DFT results

Calculations on KCu2PO4 (space group I-42m) with DFT-PBEsol yield an atomic volume of 12 Å³ per atom.

With SevenNet-l3i5 (machine-learned potential), we obtain for Hg2Sn2AsSb3 (space group Fmm2) an atomic volume of 34 Å³ per atom.

Calculations on Pb2La2ZnW2O12 (space group R-3) with MACE-MPA-0+D3(BJ) (machine-learned potential) yield an atomic volume of 13 Å³ per atom.

Calculations on rock-salt AlN (uniaxial strain ∥ [110]: -3%) with DFT (LDA) yield an atomic volume of 8 Å³ per atom. In the lab, unstrained AlN (P63mc) shows a volume of 10.43 Å³/atom (diffraction).

Calculations on SnHf2S5Se (space group P3m1) ((0001)-plane biaxial strain: -1.5%) with r2SCAN+D3(BJ) yield an atomic volume of 22 Å³ per atom.

Calculations on Pt3CrTi4 (space group P4/mmm) with PET-OMat-S (machine-learned potential) yield an atomic volume of 15 Å³ per atom.

With rev-vdW-DF2, we obtain for Pd2Te3 (space group R-3m) an atomic volume of 24 Å³ per atom.

Calculations on Nb2Se3 (space group P2_1/m) ((100)-plane biaxial strain: +2.4%) with DFT-PBEsol yield an atomic volume of 20 Å³ per atom. In experiments on unstrained Nb2Se3 (P21/m), the volume is 20.02 Å³/atom (diffraction).